Simulation summary

ScGe2SbTe5 in #156 by DFT-LDA -> volume 27.2 Å³/atom
ordered Mg0.5Zn0.5O in #8 by DFT-LDA -> energy of formation -2.36 eV/atom
NaYIr5Au5 in #35 by r²SCAN -> calculated band gap 0.00 eV
β-SrSi2 in I41/amd, +1.5% biaxial strain in the (110) plane by GGA-PBE -> density of states within about 0.2 eV of the Fermi level 0.320 states/eV per atom, energy relative to the unstrained cell 4.126 meV/atom, mean in-plane stress, positive in tension 1.914 GPa
ordered Mg0.4Zn0.6O in #160, -1.5% (11-20) biaxial strain by GGA-PBEsol -> lattice constant c 38.82 Å, density 4.617 g/cm³, mean distance to the nearest neighbour 1.961 Å, shortest distance from Zn to its first shell of neighbours 1.962 Å, longest distance from Zn to its first shell of neighbours 1.972 Å, strain normal to the (11-20) plane 1.425 %
TiVGe4 in #22, under uniaxial strain of -0.8% in the [100] direction by GGA-PBE -> lattice constant a 4.944 Å, lattice constant b 8.556 Å, lattice constant c 8.747 Å, density 6.989 g/cm³, mean distance to the nearest neighbour 2.610 Å, shortest distance from Ti to its first shell of neighbours 2.609 Å
Sr2HfZrO6 in P4/mcc by GGA-PBE -> volume 14.1 Å³/atom
eta-Cu2In in P63/mmc by GGA-PBE (remark: doubtful) -> density 8.712 g/cm³
Sn4Te3Se, sheet by GGA-PBE -> electron affinity 3.45 eV
VNbN in #156 by GGA-PBE -> density of states within about 0.2 eV of the Fermi level 0.504 states/eV per atom, mean Fermi velocity 4.418 10⁵ m/s
YGa2InN4 in #119 by GGA-PBEsol -> calculated band gap 0.28 eV
ScZnAuC2 in P-4m2 by MACE-MPA-0 (machine-learned potential) (remark: without LO-TO splitting) -> top optical phonon 406 cm-1
sphalerite ZnSe, -4.5% (001) biaxial strain by PET-MAD-S 1.6 (machine-learned potential) -> volume 21.8 Å³/atom; vs experiment: unstrained ZnSe (F-43m): volume 22.55 Å³/atom (diffraction)
Zr6NiTe2 in #189, +1.2% (0001) biaxial strain by GGA-PBEsol -> volume 20.9 Å³/atom
ScTeCl, sheet, ε_biax = +3% in plane by PET-MAD-S 1.6 (machine-learned potential) (remark: without LO-TO splitting) -> top optical phonon 284 cm-1
VWC2 in P-6m2 by GGA-PBEsol -> volume 11.2 Å³/atom
CoPd in #187, under uniaxial strain of +1.5% in the [0001] direction, other dimensions fixed by EAM (force field) -> energy relative to the unstrained cell 2.184 meV/atom, uniaxial stress, positive in tension 3.504 GPa
ordered Zn0.5Cd0.5Se in #156, +2.4% (0001) biaxial strain by HSE -> calculated smallest direct gap 1.678 eV; vs experiment: unstrained Zn0.5Cd0.5Se (alloy, F-43m): band gap 2.1 eV (experimental value quoted from Adachi's 2009 compilation)
WMo in Cmme by GGA-PBEsol -> lattice constant a 3.138 Å, lattice constant b 4.443 Å, lattice constant c 8.890 Å, density 15.00 g/cm³, mean distance to the nearest neighbour 2.713 Å, shortest distance from W to its first shell of neighbours 2.720 Å
MnCoNi2 in #47, under uniaxial strain of -2.4% in the [100] direction by PET-OMat-S (machine-learned potential) -> volume 11.2 Å³/atom
Ga3Al3As2Sb4 in Cm, -0.8% biaxial strain in the (100) plane by MS2 -> calculated smallest direct gap 0.645 eV
K4HI3 in #123, lattice fixed to that of K4HBr3 by PBE0@PBE -> calculated band gap 5.52 eV
ZrSi3O8 in #21 by GGA-PBEsol -> density 4.189 g/cm³, mean distance to the nearest neighbour 1.813 Å, lattice constant a 5.137 Å, lattice constant b 9.055 Å, lattice constant c 5.172 Å, mean distance from the Si site to its 6 nearest neighbours 1.822 Å
Co2NiGe2Si in #156 by r²SCAN (remark: doubtful: it includes the strain energy of another functional's geometry) -> energy of formation 0.01 eV/atom
LaTiY2O6 in #156 by SevenNet-l3i5 (machine-learned potential) -> lowest optical phonon at the zone centre (negative if imaginary) 52.87 cm⁻¹
CsCl-type TlCl by MS2 (remark: without LO-TO splitting) -> top optical phonon 51 cm-1; vs experiment: zone-centre TO phonon 63 cm⁻¹ (infrared reflectivity oscillator fit)
RuNiGeSi in #99 by GGA-PBE -> density 8.401 g/cm³, mean distance to the nearest neighbour 2.508 Å, lattice constant a 2.962 Å, lattice constant c 5.869 Å, mean distance from the Ni site to its 13 nearest neighbours 2.673 Å
Y3TlZnP4 in #215, +1.6% (001) biaxial strain by GGA-PBE -> lowest optical phonon at the zone centre (negative if imaginary) 48.77 cm⁻¹, mean electronic relative permittivity 8.319
MgSiN2 in #156 by r²SCAN -> energy of formation -0.99 eV/atom
SrSb2V2O9 in #41 by PBE+U -> energy of formation -2.31 eV/atom
ordered WSe1.25Te0.75 in #6 by PBE+D3(BJ) (remark: doubtful) -> mean electron mass 0.54 m_e
In3Cu5O4 in C2, -1% biaxial strain in the (001) plane by r²SCAN -> volume 16.6 Å³/atom